DFT results

According to DFT (PBEsol), ordered In0.2Al0.8N [C2/m, monoclinic] has a lattice constant a of 5.102 Å, a lattice constant b of 2.946 Å, a lattice constant c of 12.27 Å, a density of 5.325 g/cm³, a mean distance to the nearest neighbour of 2.066 Å and a mean distance from Al to its 6 nearest neighbours of 2.053 Å. At the PBE+D3 level, Li4Au2GaPb [R3m] shows a density of states within about 0.4 eV of the Fermi level of 0.269 states/eV per atom. According to DFT (PBE), a carbon atom occupying a nitrogen lattice site (C_N) (next to 3 Hf and 3 Zr) in ordered Hf0.25Zr0.75N [P-6m2, hexagonal] (1-in-16 replacement) (remark: doubtful) has a substitution energy of 1.78 eV. According to DFT (PBE), BiBrO2Sr(100) [Cmcm, orthorhombic] (11.7 Å thick film) has an ionization energy of 5.98 eV. At the DFT (PBE) level, a neutral missing zinc atom (v_Zn) (site 2 of 3) in BeS4Zn3 [R3m, rhombohedral] (relative to the pure elements, supercell of 32 atoms) (remark: doubtful: it includes the strain energy of another functional's geometry) shows a defect formation energy of 3.75 eV. According to PET-MAD-S 1.6 (machine-learned potential), a neutral lithium interstitial defect (Li_i) in ordered Al0.25In0.25Ga0.5P [I-42m, tetragonal] (relative to the pure elements, supercell of 32 atoms) has a defect formation energy of -0.51 eV. According to DFT (PBEsol), ErNi4Sb4Y3 [P-43m, cubic] has a density of states within about 0.4 eV of the Fermi level of 0.662 states/eV per atom, a spin polarisation near the Fermi level of -58.15 %, a largest spin moment on one atom of 2.626 μB and an energy of mixing from ErNiSb and YNiSb in the F-43m structure of 0.566 meV/atom. At the r2SCAN meta-GGA level, ordered AlP0.5As0.5(11-20) [R3m, rhombohedral] (3.9 Å thick film) shows an electron affinity of 3.62 eV. At the PET-OMat-S (machine-learned potential) level, the (001) surface of PdAu2 [Cmcm] (4.1 Å film) shows a surface energy of 1.14 J/m2. At the DFT (PBE) level, InSn4 [Ccce, orthorhombic] shows a volume of 29.0 Å³/atom. At the LAK level, C substituting for P (site 4 of 5) in TaWMo3P5 [P3m1] (1 in 20) shows a density of states within about 0.4 eV of the Fermi level of 0.350 states/eV per atom. According to PBE+D3(BJ), w-InN(11-20) (7.2 Å thick film) has an ionization energy of 5.33 eV. At the DFT (PBE) level, beta-BLuO3 shows a lattice constant a of 4.921 Å and a lattice constant c of 16.20 Å. Measurements on it find a = 4.915, c = 16.212 Å (diffraction). According to revPBE, a neutral missing gallium atom (v_Ga) in fluorite-type Ga2Pt (24-site supercell) (remark: doubtful) has a density of states within about 0.4 eV of the Fermi level of 0.367 states/eV per atom. At the DFT (PBEsol) level, rutile-type O2Rh(110) (9.5 Å thick film) shows a surface energy of 1.41 J/m2. At the DFT (PBE) level, a nitrogen atom occupying a carbon lattice site (N_C) in CGeSn2 [P-4m2, tetragonal] (N doping level: 12.5%) shows a lattice constant a of 3.983 Å, a lattice constant c of 5.708 Å, a mean distance from the doped site to its 4 nearest neighbours of 2.336 Å and a change in volume per atom of 0.156 %. At the DFT (PBE) level, rhombohedral BaO3Ti [R3m, rhombohedral] shows a calculated band gap of 2.56 eV. In the lab, BaO3Ti (tetragonal, P4mm) shows a band gap of 3.26 eV (298 K). At the PBE+D3(BJ) level, a nitrogen atom occupying a sulfur lattice site (N_S) (next to 3 Ti) in MoS4Ti [P-6m2, hexagonal] (1-in-16 replacement) (remark: doubtful) shows a substitution energy of 1.00 eV. According to r2SCAN meta-GGA, a neutral iodine-on-bismuth antisite defect (I_Bi) in AgAsBiI [R3m, rhombohedral] (relative to the pure elements, supercell of 28 atoms) has a defect formation energy of 0.65 eV. According to DFT (PBEsol), a germanium atom occupying a lead lattice site (Ge_Pb) in C2HgPbTi4 [P-6m2, hexagonal] (1-in-4 replacement) has a density of states within about 0.4 eV of the Fermi level of 0.493 states/eV per atom. At the DFT (PBEsol) level, AlN3ScY(11-20) [P3m1, trigonal] (8.0 Å thick film) shows an electron affinity of 2.52 eV. According to PBE+D3(BJ), a 2D form of Hf2S2Se4Zr [Cm, monoclinic] (1L) (remark: doubtful) has a mean electron mass of 0.34 m_e. According to MS2, ferroelectric LiNbO3 [R3c, rhombohedral] has a volume of 10.7 Å³/atom. Measurements on it find a volume of 10.62 Å³/atom (300 K, diffraction). At the HSEsol level, CeAs [Fm-3m] shows a largest spin moment on one atom of 0.971 μB. In the lab, CeAs (Fm-3m) shows an ordered moment of 0.85 μB (for Ce).